{"formula": "VMnCrAlO6", "sg": "R3", "xc": "r²SCAN", "largest single-site spin moment (m_max) [μ_B]": 3.779}
{"formula": "TiBiFe2O6", "sg": "R3", "xc": "revPBE", "remark": "not the ground state", "largest single-site spin moment (m_max) [μ_B]": 3.558}
{"formula": "CdMnTe2", "sg": "P-3m1", "case": "(11-20) surface plane, film thickness 4.1 Å", "xc": "GGA-PBEsol", "largest single-site spin moment (m_max) [μ_B]": 4.142}
{"formula": "ZrO2", "sg": "P-3m1", "case": "nitrogen-for-oxygen substitution, x_N = 16.7%", "xc": "r²SCAN+D3(BJ)", "remark": "doubtful", "largest single-site spin moment (m_max) [μ_B]": 0.556}
{"formula": "rhombohedral BiFeO3", "sg": "R3c", "xc": "GGA-PBE", "largest single-site spin moment (m_max) [μ_B]": 3.522, "measured": "ordered moment = 4.11 μB (rhombohedrally distorted perovskite, single crystal, for Fe)"}
{"formula": "diaboleite (H4Pb2CuO4Cl2)", "xc": "GGA-PBEsol", "largest single-site spin moment (m_max) [μ_B]": 0.615}
{"formula": "MgFeF4", "sg": "Cmmm", "case": "(010) surface, 6.8 Å film", "xc": "GGA-PBEsol", "largest single-site spin moment (m_max) [μ_B]": 3.554}
{"formula": "TiVO4", "sg": "Pmn21", "case": "(100) surface, 7.4 Å film", "xc": "GGA-PBEsol", "largest single-site spin moment (m_max) [μ_B]": 0.893}